| crystal | symmetry | method | remark | result | observed |
|---|---|---|---|---|---|
| Nb₃Te₄V₂ | #12 | r²SCAN | - | maximum local moment m_max 1.86 Bohr magnetons; μ_0M_s 0.00 T; lowest energy among non-FM spin configurations, referenced to FM -13 meV per magnetic atom | - |
| CuSrTi | #99 | r²SCAN | - | maximum local moment m_max 0.47 Bohr magnetons; μ_0M_s 0.00 T; spin polarization ratio at the Fermi energy (absolute value) 0.00 %; lowest energy among non-FM spin configurations, referenced to FM -31 meV per magnetic atom | - |
| Ca₆HgO₈ | #225 | r²SCAN | - | maximum local moment m_max 0.35 Bohr magnetons; μ_0M_s 0.00 T; lowest energy among non-FM spin configurations, referenced to FM -21 meV per magnetic atom | - |
| F₇LaV | #14 | r2SCAN+U+rVV10 | the magnetic order is undecided | maximum local moment m_max 0.77 Bohr magnetons; μ_0M_s 0.09 T; lowest energy among non-FM spin configurations, referenced to FM 0.0 meV per magnetic atom | - |
| NiO₅Pd₂ | #2 | r2SCAN+U+rVV10 | - | maximum local moment m_max 1.64 Bohr magnetons; μ_0M_s 0.00 T; lowest energy among non-FM spin configurations, referenced to FM -6 meV per magnetic atom | - |
| AuBiEuO₆Y | #1 | r²SCAN | the magnetic order is undecided | maximum local moment m_max 5.98 Bohr magnetons; μ_0M_s 0.00 T; lowest energy among non-FM spin configurations, referenced to FM -0.6 meV per magnetic atom | - |
| Cu2MnHfS4 | Pc | r2SCAN+rVV10 | - | maximum local moment m_max 4.17 Bohr magnetons; μ_0M_s 0.00 T; lowest energy among non-FM spin configurations, referenced to FM -42.4 meV per magnetic atom | - |
| Hf₂V | #164 | r2SCAN+D4 | - | maximum local moment m_max 2.10 Bohr magnetons; μ_0M_s 0.45 T; spin polarization ratio at the Fermi energy (absolute value) 17 %; lowest energy among non-FM spin configurations, referenced to FM 38 meV per magnetic atom | - |
| BNi₂Pd₆ | #47 | r²SCAN | the magnetic order is undecided | maximum local moment m_max 1.08 Bohr magnetons; μ_0M_s 0.00 T; spin polarization ratio at the Fermi energy (absolute value) 0.00 %; lowest energy among non-FM spin configurations, referenced to FM -2 meV per magnetic atom | - |
| Gd2ScGe2 | P4/mbm | r²SCAN | the magnetic order is undecided | maximum local moment m_max 7.22 Bohr magnetons; μ_0M_s 0.78 T; spin polarization ratio at the Fermi energy (absolute value) 44 %; lowest energy among non-FM spin configurations, referenced to FM -11 meV per magnetic atom | - |
| CoF₂ (cobalt fluoride) | #205 | r2SCAN+U | - | maximum local moment m_max 2.66 Bohr magnetons; μ_0M_s 0.00 T; lowest energy among non-FM spin configurations, referenced to FM -15 meV per magnetic atom | CoF2 (rutile, P42/mnm): ordered moment 2.57 μB (powder, for Co, neutron diffraction) |
| CoCuO₂ | #131 | r2SCAN+U | - | maximum local moment m_max 2.43 Bohr magnetons; μ_0M_s 0.00 T; lowest energy among non-FM spin configurations, referenced to FM -36 meV per magnetic atom | - |
| CrMn₃TiZr | #186 | r²SCAN | - | maximum local moment m_max 2.98 Bohr magnetons; μ_0M_s 0.47 T; spin polarization ratio at the Fermi energy (absolute value) 3 % | - |
| YSnVS5 | P21/m | r2SCAN+rVV10 | - | maximum local moment m_max 1.75 Bohr magnetons; μ_0M_s 0.00 T; spin polarization ratio at the Fermi energy (absolute value) 0.00 %; lowest energy among non-FM spin configurations, referenced to FM -9 meV per magnetic atom | - |
| H₃₀Rh₄RuY₅ | #12 | r²SCAN | the magnetic order is undecided | maximum local moment m_max 0.47 Bohr magnetons; μ_0M_s 0.03 T; spin polarization ratio at the Fermi energy (absolute value) 61 %; lowest energy among non-FM spin configurations, referenced to FM 0.0 meV per magnetic atom | - |
| Nb₃S₆Ti | #182 | r²SCAN | - | maximum local moment m_max 0.77 Bohr magnetons; μ_0M_s 0.00 T; spin polarization ratio at the Fermi energy (absolute value) 0.00 %; lowest energy among non-FM spin configurations, referenced to FM -80.9 meV per magnetic atom | - |